DFT results

Task: estimate the PBEsol result for wurtzite Al0.75Sc0.25N with Zn on 2.08% of the cation sites and Hf on 2.08% of the cation sites (stress-free, one quasi-random Al34Sc12HfZnN48 cell, single domain) (remark: the same calculation in r2SCAN+rVV10 missed its lab check).
Answer: piezoelectric constant d33 18.7 pm/V, piezoelectric constant d31 -7.0 pm/V, piezoelectric constant d15 -3.1 pm/V and piezoelectric constant d33,f of a clamped film (along c) 10.62 pm/V

Q: What does r²SCAN with spin–orbit coupling + Boltzmann transport with a constant mean free path give for alpha-WP2 (crystal structure from r²SCAN, cell edges b, c, a in order of increasing length) (remark: not checked against measurements)?
A: The transverse orbital magnetoresistance Δρ/ρ (averaged over three axes, with field times mean free path at 100 T nm) is 1.0 %, the transverse orbital magnetoresistance Δρ/ρ (averaged over three axes, with field times mean free path at 1000 T nm) is 49 %, the longitudinal orbital magnetoresistance Δρ/ρ (averaged over three axes, with field times mean free path at 100 T nm) is 0.41 % and the longitudinal orbital magnetoresistance Δρ/ρ (averaged over three axes, with field times mean free path at 1000 T nm) is 12 %.

Q: What does PBEsol give for the band of the antisymmetric C-H stretch of CH3 bonded to Al (4 modes per cell) at the reacting site after the step Si-H* + AlMe3 → Si-AlMe2* + CH4 on dimerized Si(100) slab (2×1 reconstruction, one terminal H per dimer atom) (computational cell 1.2 nm² in area) (remark: the product may have lower forms)?
A: The mean length of the stretching bonds is 1.105 Å.

Task: estimate the LDA result for Sc-doped polar orthorhombic Hf0.5Zr0.5O2 (Pca2₁) with Sc on 6.25% of cation sites and charge-compensating vacancies on 1.56% of O sites (film orientation (001), biaxial strain +1%, one Hf15Zr15Sc2O63 SQS, switching path: uniform, via tetragonal) (remark: not checked against measurements).
Answer: switching barrier 48.3 meV per formula unit, energy of the reversed state relative to the start, with the dopants left in place 5.7 meV per formula unit and spontaneous polarization (half the charge switched along c) 50.0 μC/cm²

Q: What does transition-state theory on r²SCAN+rVV10 give for the reaction [C4H10O3P]* + Mo(cht)(CO)3 → [C4H10O3P]Mo(cht)(CO)2* + CO (Mo(cht)(CO)3 = tricarbonyl(cycloheptatriene)molybdenum) at a full inhibitor layer of butylphosphonic acid (bound by BuPO3H2 + OH* → PC4H10O3* + H2O; 5.4 per nm²) on amorphous Al2O3 with 7.2 OH per nm² (1.11 nm² cell, gas at 10 Pa) (remark: not checked against measurements; a higher saddle may lie on the way; from a constrained structure, not a true saddle; one patch of a glass that a learned potential made; the reference layer relaxed to a lower form; the slab has a lower form; with estimated vibrations)?
A: The Arrhenius activation energy of the reaction from the adsorbed state (250 °C) is 2.88 eV, the log10 of the prefactor of the reaction from the adsorbed state in s⁻¹ (250 °C) is 11.8, the log10 of the rate constant of the reaction from the adsorbed state in s⁻¹ (250 °C) is -15.9, the log10 of the reverse rate constant in s⁻¹ (250 °C) is 9.4 and the log10 of the reaction probability per collision (250 °C) is -27.5.

Q: What does harmonic transition-state theory on rev-vdW-DF2 give for the reaction Ru(EtCp)(dmpd)* + O* → Ru(CH3C(CH)CHC(CH2)CH3)(EtCp)* + OH* on Ru(10-15) (dmpd: 2,4-dimethylpentadienyl) (remark: this method missed its lab check on barriers; a lower minimum lies just before the saddle)?
A: The log10 of the forward rate constant in s⁻¹ (200 °C, per site at unit coverages) is 12.7, the log10 of the forward rate constant in s⁻¹ (300 °C, per site at unit coverages) is 12.7 and the log10 of the forward rate constant in s⁻¹ (400 °C, per site at unit coverages) is 12.7.

Task: estimate the ωB97M-V/SMD//B3LYP-D4 result for the aqueous oxidation of the Si-H bond of Si(OSiH3)2(SiH3)-H (a cluster model of silicon's native oxide) by HO2⁻ (3 further explicit waters, etchant at 1 mol/L, multistep oxidation) (remark: this method missed its lab check; no saddle was found, so a constrained structure stands in for it).
Answer: electronic energy of the first transition state relative to the separated reactants (Si-O forms) -29.4 kJ/mol

Task: estimate the r²SCAN-D4//ωB97X-D3(BJ) result for the gas-phase dissociative electron attachment e⁻ + Si(NH2)4 → Si(NH2)3 + NH2⁻ (remark: not checked against measurements).
Answer: thermochemical threshold energy at 0 K 4.00 eV

Q: What does rev-vdW-DF2 give for solid Al(PMe3)Cl3 (2 formula units per primitive cell of the P21/m molecular crystal) (remark: this method missed its lab check on differences between like compounds)?
A: The change in zero-point energy on sublimation is -3.0 kJ/mol.

Task: estimate the a collision-limit estimate on PBE0-D3(BJ) result for the gas-phase reaction Zr(SiMe3)Cl3 → ZrCl3 + SiMe3 (remark: not checked against measurements).
Answer: log10 of an upper bound on the high-pressure rate constant in s⁻¹ (200 °C) -6.1, log10 of an upper bound on the high-pressure rate constant in s⁻¹ (300 °C) -1.6 and log10 of an upper bound on the high-pressure rate constant in s⁻¹ (400 °C) 1.5

Q: What does r²SCAN on r²SCAN+rVV10 geometries give for a surface O atom (bonded to H and Ga, and to Mo of the adsorbate; 0.1 Å below the adsorbate-free surface's top heavy atom; one of 2 alike) beside the adsorbed product of the step O-H* + MoO2Cl2 → O-MoO2Cl* + HCl on GaN(0001) with 75% OH and 25% H2O on the top-layer Ga sites (θ = 0.95 nm⁻²) (remark: the slab has an unscreened polarization field; the surface is metastable, as it has a lower form; the product may have lower forms)?
A: The Bader charge of O (ground state) is -1.31 e, the Bader charge of O (with the core hole, counting its charge) is -0.81 e and the range of the initial-state O 1s shifts over the like atoms (highest less lowest) is 0.06 eV.

Q: What does r2SCAN give for N4 Si3 [P6_3/m] (β-Si3N4 prototype, stretched along [0001] with all other strains free to relax)?
A: The lowest phonon frequency (over a small supercell's wavevectors without the translations, negative if imaginary, at 20% tensile strain) is 4.36 THz.

Task: estimate the r²SCAN+rVV10 result for a self-supporting (101)-cut sheet of tetragonal anatase (I41/amd) TiO2 made up of 6 layers of cations (2x1 slab supercell without adsorbates) (remark: not checked against measurements).
Answer: mean bond length in cation layer 1 (counted from the surface, mean of both faces) 1.918 Å, mean bond length in cation layer 2 (counted from the surface, mean of both faces) 1.943 Å and mean bond length in cation layer 3 (counted from the surface, mean of both faces) 1.944 Å

Task: estimate the r²SCAN+rVV10 result for a C atom (bonded to 3 H and C; one of 2 alike) of gaseous diethylselenium (SeEt2) (isolated molecule).
Answer: bond length C-H 1.09 Å and bond length C-C 1.52 Å

Task: estimate the r²SCAN+rVV10//rev-vdW-DF2 result for *SiHF → *SiH + *F on the Ni/Si-terminated NiSi(111) facet (remark: not checked against measurements).
Answer: reaction energy (each species adsorbed separately) -1.13 eV

Task: estimate the transition-state theory on optB88-vdW//r²SCAN+rVV10 result for pentakis(dimethylamido)tantalum adsorbed on a full inhibitor layer of acetic acid (bound by AcOH + OH* → C2H3O2* + H2O; 3.4 per nm²), less one molecule per cell, on a-SiO2 with a surface OH coverage of 4.1 per nm² (1.45 nm² surface unit cell, gas-phase pressure of 10 Pa) (remark: not checked against measurements; one patch of a glass that a learned potential made; the slab has a lower form; with estimated vibrations).
Answer: log10 of the equilibrium fractional coverage by the intact molecule, ignoring reactions (250 °C) -5.8

Task: estimate the rev-vdW-DF2 result for H adatom on Rh(111) already carrying 9.9 O atoms/nm² (slab area 1.01 × 10⁻¹⁴ cm² per cell) (remark: this method missed its lab check on clean surfaces; the search may have missed a lower arrangement of the layer).
Answer: formation energy (against H2(g)) -0.05 eV and change in adsorption energy from the clean surface (positive if weaker) 0.47 eV

Q: What does r2SCAN give for B_i migration in Al [Fm-3m] (remark: this method missed its lab check on diffusivities)?
A: The migration barrier for diffusion in three dimensions (without zero-point energy) is 1.05 eV and the migration barrier for diffusion in three dimensions (with zero-point energy) is 1.02 eV.

Q: What does HSE06 on r²SCAN geometries give for an O atom (bonded to 2 In and 1 Zn; 3.63 Å from the defect) at an O vacancy (charge +2; the missing O was bonded to 1 In, 1 Ga and 1 Zn; nearest metals Zn at 2.4 Å, In at 2.9 Å, Ga at 3.2 Å, Ga at 3.3 Å and Ga at 3.4 Å) in amorphous mixed oxide of indium, gallium and zinc in the atomic proportions 1:3:2 (remark: such values missed their lab check; a learned potential made the glass)?
A: The quadrupole coupling C_Q of ¹⁷O is 5.15 MHz.

Task: estimate the ωB97M-V//ωB97X-D3(BJ) result for gaseous AsBr3 (name: arsenic tribromide).
Answer: vertical ionization energy 10.06 eV

Task: estimate the transition-state theory on HSE06-D3(BJ)//r²SCAN+rVV10 result for the reaction O-H* + RuCp2 → O-Ru(C5H5)* + CpH (RuCp2 = bis(cyclopentadienyl)ruthenium) on native cobalt oxide, modelled as wurtzite CoO(0001) with 5.7 bridging OH/nm² (1.40 nm² surface unit cell, gas-phase pressure of 10 Pa) (remark: r2SCAN+rVV10 missed its lab check on sticking probabilities; with estimated vibrations).
Answer: log10 of the rate constant of the reaction from the adsorbed state in s⁻¹ (250 °C) -7.7

Task: estimate the r2SCAN result for an In atom (bonded to 5 O; to 6 O without the defect; 2.22 Å from the defect) at an O vacancy (charge +2; the missing O was bonded to 3 In; nearest metals In at 1.9 Å, In at 2.2 Å, In at 2.6 Å, In at 3.5 Å and In at 3.7 Å) in amorphous mixed oxide of indium, gallium and zinc in the atomic proportions 10:1:1 (remark: not checked against measurements; a learned potential made the glass; the structure isn't a minimum in HSE06; includes a lasting rearrangement of the glass; without the cell's charged background, about 0.2 eV higher per unit of positive charge; with the core hole its sign may differ).
Answer: initial-state In 1s binding-energy shift (relative to its element's mean in the defect-free film) 0.08 eV and initial-state In 1s binding-energy shift (relative to the same atom without the defect) 0.44 eV

Task: estimate the transition-state theory on HSE06-D3(BJ)//r²SCAN+rVV10 result for bis(ethylcyclopentadienyl)ruthenium adsorbed on a full inhibitor layer of acetic acid (bound by AcOH + OH* → C2H3O2* + H2O; 6.7 per nm²) on a-HfO2 with a surface OH coverage of 6.7 per nm² (1.19 nm² surface unit cell, gas-phase pressure of 10 Pa) (remark: not checked against measurements; one patch of a glass that a learned potential made; with estimated vibrations).
Answer: log10 of the equilibrium fractional coverage by the intact molecule, ignoring reactions (250 °C) -7.8

Q: What does r2SCAN give for Sc/F co-substituted polar orthorhombic HfO2, Sc at 6.25% of the cation sublattice and F at 3.12% of the anion sublattice (zero external stress, random alloy modelled by one Hf30Sc2O62F2 SQS) (remark: not checked against measurements)?
A: The lattice constant a is 5.245 Å, the lattice constant b is 5.029 Å and the lattice constant c is 5.065 Å.

Q: What does r2SCAN give for Al2 Ba1 Ge2 [I4/mmm]?
A: The lattice constant a is 4.152 Å and the lattice constant c is 13.798 Å.
In experiments on it, a = 4.185, c = 13.453 Å (diffraction).

Q: What does ωB97M-V//ωB97X-D3(BJ) give for the gas-phase dissociation Bi(OMe) → Bi + OCH3 (remark: not checked against measurements)?
A: The bond dissociation energy at 0 K is 2.17 eV.

Task: estimate the ωB97M-V//r²SCAN+rVV10 result for the reaction BCl3(g) + H* → BCl2* + HCl(g) (exchange with a surface group; the two bonds swap partners) at a surface Ge atom on H-covered Ge(001)-2×1 (2.56 nm² cell) (remark: not checked against measurements).
Answer: adsorption energy before reaction (negative if bound) -0.25 eV, reaction energy (from the separated reactants to the separated products) 0.48 eV, reaction energy (from the separated reactants to the adsorbed products, before desorption) 0.27 eV and desorption energy of the gaseous product 0.21 eV

Q: What does r²SCAN+rVV10 give for the reaction S-S + HF → S-F + H-S of one molecule with one S-S bond in GeS2 with an amorphous structure (at one 2.05 Å bond picked for a low transition state and as typical, with the attacked S bonded to 1 S and 1 Ge, and the leaving S to 1 S and 1 Ge at an angle of 100° to the bond) (remark: a learned potential made the glass; other bonds change too; the highest of 2 saddles; a higher saddle may lie on the way)?
A: The zero-point correction to the transition-state energy (relative to the free gas and the empty glass) is -0.02 eV.

Q: What does r²SCAN-D4/SMD//B3LYP-D4 with no outer waters give for the aqueous conversion of [Ni(C3H2O4)2(H2O)2]²⁻ (octahedral, triplet, ligand bound by 4 carboxyl O) to [Ni(C3H2O4)2]²⁻ (square planar, singlet, ligand bound by 4 carboxyl O) (balanced by liquid water; ligand, in any protonation state: malonate) (remark: not checked against measurements)?
A: The standard Gibbs energy change at 25 °C is 50.4 kJ/mol.

Q: What does r2SCAN give for monoclinic (P21/c) HfO2 with La on 3.12% of the cation sites, Sc on 3.12% of the cation sites and compensating vacancies on 1.56% of the O sites (stress-free, one quasi-random Hf30LaScO63 cell) (remark: not checked against measurements)?
A: The energy relative to the polar Pca21 phase is -46.4 meV per formula unit.

Q: What does r²SCAN+rVV10 give for the reaction H* + H* → H2(g) (recombinative desorption) at the two atoms of one dimer (Ga-H and P-H) on otherwise clean GaP(001)-2×4 with mixed dimers (2.36 nm² cell) (remark: this method missed its lab check on barriers; a higher saddle may lie on the way; the surface rearranged as it relaxed)?
A: The activation barrier is 1.38 eV and the reverse barrier (from the adsorbed products) is 0.86 eV.

Task: estimate the rev-vdW-DF2 result for Al(Me-amd)Cl2(a) → AlCl2(a) + Me-amd(a) over IrAl(110) with Al/Ir termination (Me-amd: N,N'-dimethylacetamidinate) (remark: this method missed its lab check).
Answer: activation barrier from the adsorbed reactant 0.16 eV and energy of the transition state relative to the gas-phase reactant -1.96 eV